Calculated properties

We ran GGA-PBEsol on Re substituting for Ta in M-type GdTaO4 (space group C2/c) (25% Re) and found that its calculated width of the largest electronic gap close to E<sub>F</sub> is 2.117 eV and its calculated energy separation between the highest filled and lowest empty states is 0.436 eV.
When a manganese-on-tungsten substitution in calcium tungstate (CaWO<sub>4</sub>) (space group I4<sub>1</sub>/a, no. 88) (doped with 12.5% manganese) is calculated with HISS, the calculated width of the largest electronic gap close to E<sub>F</sub> is 3.098 eV, the calculated energy separation between the highest filled and lowest empty states is 3.098 eV, the cell spin magnetic moment is 1 μ_B and the largest local spin magnetic moment μ<sub>spin</sub> is 0.890 μ_B.
When Zn substituting for Cd in Ca2CdBi2 (space group Cmc21) (1 in 6) is calculated with PBE0-1/3, the calculated width of the largest electronic gap close to E<sub>F</sub> is 1.425 eV and the calculated energy separation between the highest filled and lowest empty states is 1.425 eV.
When LiLaPtSn (space group F-43m) is calculated with rev-vdW-DF2, the calculated width of the largest electronic gap close to E<sub>F</sub> is 0.614 eV and the calculated energy separation between the highest filled and lowest empty states is 0.614 eV.
We ran r2SCANh on Pb substituting for Ba in Ba2Sc2O5 (space group Pbam) (1 in 8) and found that its calculated width of the largest electronic gap close to E<sub>F</sub> is 3.767 eV and its calculated energy separation between the highest filled and lowest empty states is 3.767 eV.
We ran r2SCAN+rVV10 on InAgSiSe<sub>4</sub> (space group I-4, no. 82) and found that its calculated width of the largest electronic gap close to E<sub>F</sub> is 1.645 eV and its calculated energy separation between the highest filled and lowest empty states is 1.645 eV.
We ran GGA-PBEsol on a neutral O vacancy in SrGd2O4 (space group Fd-3m) (28-atom cell) and found that its calculated width of the largest electronic gap close to E<sub>F</sub> is 1.991 eV and its calculated energy separation between the highest filled and lowest empty states is 0.638 eV.
Experimentally, undoped ZrO2 (P21/c) has a band gap of 5.5 eV. We ran DD-PBE0 on a cerium-on-zirconium substitution in monoclinic zirconia (on 1 of 8 sublattice sites) and found that its calculated width of the largest electronic gap close to E<sub>F</sub> is 4.338 eV and its calculated energy separation between the highest filled and lowest empty states is 4.338 eV.
When Ga substituting for Zn in SrZn2O3 (space group Immm) (1 in 18) is calculated with HSE, the calculated width of the largest electronic gap close to E<sub>F</sub> is 2.771 eV and the calculated energy separation between the highest filled and lowest empty states is 0.000 eV.
We ran DD-r2SCANH on AuFr<sub>4</sub>Br<sub>3</sub> (space group Cmmm, no. 65) and found that its calculated width of the largest electronic gap close to E<sub>F</sub> is 4.974 eV and its calculated energy separation between the highest filled and lowest empty states is 4.974 eV.
When a bromine-on-sulfur substitution in GaZn<sub>2</sub>CuS<sub>4</sub> (space group I-42m, no. 121) (doped with 6.25% bromine) is calculated with TPSS, the calculated width of the largest electronic gap close to E<sub>F</sub> is 1.101 eV and the calculated energy separation between the highest filled and lowest empty states is 0.000 eV.
We ran LC-ωPBE on a carbon-on-nitrogen substitution in AuLi<sub>7</sub>N<sub>2</sub> (space group Cmmm, no. 65) (on 1 of 12 sublattice sites) and found that its calculated width of the largest electronic gap close to E<sub>F</sub> is 3.660 eV, its calculated energy separation between the highest filled and lowest empty states is 3.660 eV, its cell spin magnetic moment is 1 μ_B and its largest local spin magnetic moment μ<sub>spin</sub> is 0.524 μ_B.